We ran DFT (r2SCAN) on CoNiZn2 (space group P4/mmm, tetragonal) (remark: without LO-TO splitting) and found that its highest Γ-point phonon frequency is 291 cm^-1. We ran rev-vdW-DF2 on LiIBr2 (space group P6_3/mmc, hexagonal) (remark: without LO-TO splitting) and found that its highest Γ-point phonon frequency is 237 cm^-1. We ran MACE-MPA-0 (machine-learned potential) on Ti2PtAu (space group P4/mmm, tetragonal) (remark: without LO-TO splitting) and found that its highest Γ-point phonon frequency is 232 cm^-1. We ran DFT (PBEsol) on Au3Ag4 (space group Immm) (remark: without LO-TO splitting) and found that its highest Γ-point phonon frequency is 164 cm^-1. We ran DFT (r2SCAN) on WAlO4 (space group C2/m, monoclinic) (biaxial ε_∥ = +0.5%, (010) plane) (remark: without LO-TO splitting) and found that its highest Γ-point phonon frequency is 883 cm^-1. We ran DFT (r2SCAN) on Ga2BP3 (space group Cmc21) (+1.5% uniaxial strain along [010]) (remark: without LO-TO splitting) and found that its highest Γ-point phonon frequency is 683 cm^-1. We ran DFT (r2SCAN) on InAl3AsSb3 (space group Amm2, orthorhombic) (remark: without LO-TO splitting) and found that its highest Γ-point phonon frequency is 343 cm^-1. When Mg4Al3GaAs4O4 (space group P1, triclinic) is calculated with DFT (PBEsol) (remark: without LO-TO splitting), the highest Γ-point phonon frequency is 591 cm^-1. When Ga2SbSe (space group P4/mmm, tetragonal) is calculated with hybrid DFT (HSE06) (remark: without LO-TO splitting), the highest Γ-point phonon frequency is 166 cm^-1. When Pb2CdSnSe4 (space group R3m) (+1.6% uniaxial strain along [0001], other dimensions held) is calculated with MACE-MPA-0 (machine-learned potential) (remark: without LO-TO splitting), the highest Γ-point phonon frequency is 163 cm^-1. When chalcopyrite zinc silicon diphosphide (uniaxial [110] strain of -2%) is calculated with DFT (PBEsol) (remark: without LO-TO splitting), the highest Γ-point phonon frequency is 490 cm^-1. Measurements on unstrained ZnSiP2 (I-42d) find a highest zone-centre phonon of 494 cm⁻¹ (optical phonon spectroscopy). When In2SnGeS4 (space group P2/m, monoclinic) is calculated with DFT (PBEsol) (remark: without LO-TO splitting), the highest Γ-point phonon frequency is 212 cm^-1.